Calculated properties

Sr2HfZrN4 (R-3m), temperature: 300, bands: hse06, carriers: electrons, doping: 19
functional: strained cells' stresses (r²SCAN)
longitudinal elastic constant supplied to AMSET: 325 GPa

Ba₂GeO₄ (#62)
functional: r²SCANh
E_form: -2.73 eV per atom

WSb2O6 (Fmm2)
functional: DFT (r2SCAN)
average volume per atom: 14.2 Å³/atom
observed: WSb2O6 (P-1): volume 14.04 Å³/atom (295 K, diffraction)

K2NaAgAl4S8 (P-1)
functional: r²SCAN+rVV10
bulk modulus K: 44 GPa

Ca₂NiS (#63)
functional: DFT (r2SCAN)
bulk modulus K: 49 GPa

In₃O₄ (#227)
functional: r²SCAN, from the optical spectrum
plasma frequency ωp of the free electrons: 3.07 eV

Ca₃Ta₄Nb₂O₁₂ (#25)
functional: DFT (r2SCAN)
remark: with spin-orbit coupling
energy above the convex hull of competing phases: 31 meV per atom

VO₂F (#9)
functional: DFT (r2SCAN)
E_form: -2.59 eV per atom

RbTcN2 (Fd-3m)
functional: DFT (r2SCAN)
bulk modulus K: 119 GPa

Nb₂O₃F₃ (#166), (01-15) surface
functional: DFT (r2SCAN)
γ_surf: 0.80 J/m²

(NO₂)SbF₆ (#65), (010) surface
functional: r²SCAN+rVV10
valence band maximum below the vacuum level: 9.96 eV

Na4WO5 (P-1)
functional: r²SCAN+U
E_form: -2.16 eV per atom

Cs4Hg3ZnGa4Te12 (C2/c), temperature: 300
functional: DFT (r2SCAN)
max. principal κL (300 K, BTE, r2SCAN): 0.39 W/(m·K)
directionally averaged lattice thermal conductivity κl at 300 K for a monoisotopic composition (Peierls–Boltzmann equation, r2SCAN): 0.32 W/(m·K)
four-phonon contribution to the total scattering rate of heat-carrying phonons at 300 K (BTE, r2SCAN): 19.8 %
phonon mean free path at 50% cumulative lattice thermal conductivity at 300 K (BTE, r2SCAN): 16.7 nm
lattice contribution to the thermal conductivity along a at 300 K (Boltzmann transport, r2SCAN functional): 0.39 W/(m·K)
b-axis lattice thermal conductivity at 300 K from the Boltzmann transport equation with r2SCAN: 0.39 W/(m·K)

Sb4TeSe5 (P21)
functional: r²SCAN+rVV10
theoretical electronic band gap: 1.01 eV

ZrBe₂ (#191)
functional: DFT (r2SCAN)
E_form: -0.19 eV per atom

NiGeO₃ (#62)
functional: r²SCAN+U
bulk modulus K: 153 GPa

Al₄ZrCN₄ (#160)
functional: DFT (r2SCAN)
bulk modulus K: 206 GPa

SnGe₂Te₃ (#156), temperature: 900, bands: hse06, carriers: electrons, doping: 19
functional: AMSET without the carriers' screening of phonons (r²SCAN's bands fitted to HSE06's, with spin-orbit coupling)
polar optical phonon scattering rate of electrons in the pure crystal at 900 K: 55.6 per ps
n-type Seebeck coefficient S (10¹⁹ cm⁻³, 900 K, AMSET): -362 μV K⁻¹

PtGeS (Pca21), (010) surface
functional: DFT (r2SCAN)
γ_surf: 0.76 J/m²

CsGaS2-mC16 (C2/c)
functional: HSE06 with spin-orbit coupling where it matters, at 300 K
m*_DOS,e (HSE06): 0.49 m_0

AlAsO₄ (#65)
functional: a learned potential, on a structure that the potential relaxed and DFT didn't
equilibrium volume V0 from ML force field relaxation only (no DFT relaxation): 8.78 Å³/atom
MLFF formation energy E_form of the MLFF-optimised structure without DFT re-optimisation: -2.338 eV per atom
ΔE_MLIP vs. competing phases (MLIP-relaxed, not DFT-relaxed): -93 meV per atom
observed: AlAsO4 (P3121): volume 13.66 Å³/atom (diffraction), formation enthalpy -1431.1 kJ/mol (298.15 K)

BaLa2MnS5 (I4/mcm)
functional: DFT (r2SCAN)
largest atom-resolved magnetic moment: 3.99 μ_B
saturation magnetic polarisation Js: 0.00 T
E(lowest non-FM order) − E(FM): -25 meV per magnetic atom
observed: ordered moment 4.21 μB (for Mn, at 7 K, by neutron diffraction, on a powder)

BiGaO₃ (#161)
functional: DFT-PBEsol
maximum longitudinal piezoelectric constant e33: 4.31 C/m²
highest longitudinal piezoelectric charge constant: 68.2 pC/N
highest longitudinal piezoelectric g constant: 106.8 mV m/N
max. piezoelectric shear coefficient d_shear: 131.0 pC/N
hydrostatic charge constant (dh): 23.4 pC/N
maximum electromechanical coupling coefficient k_t²: 27.8 %

Nb₂V₄O₉ (#165), gap: HSE06, wavelength: 589, thickness: 30
functional: r²SCAN+U with independent particles and HSE06's gap, at long wavelengths
n(0) (IPA): 2.80
long-wavelength birefringence in the independent-particle approximation: 0.182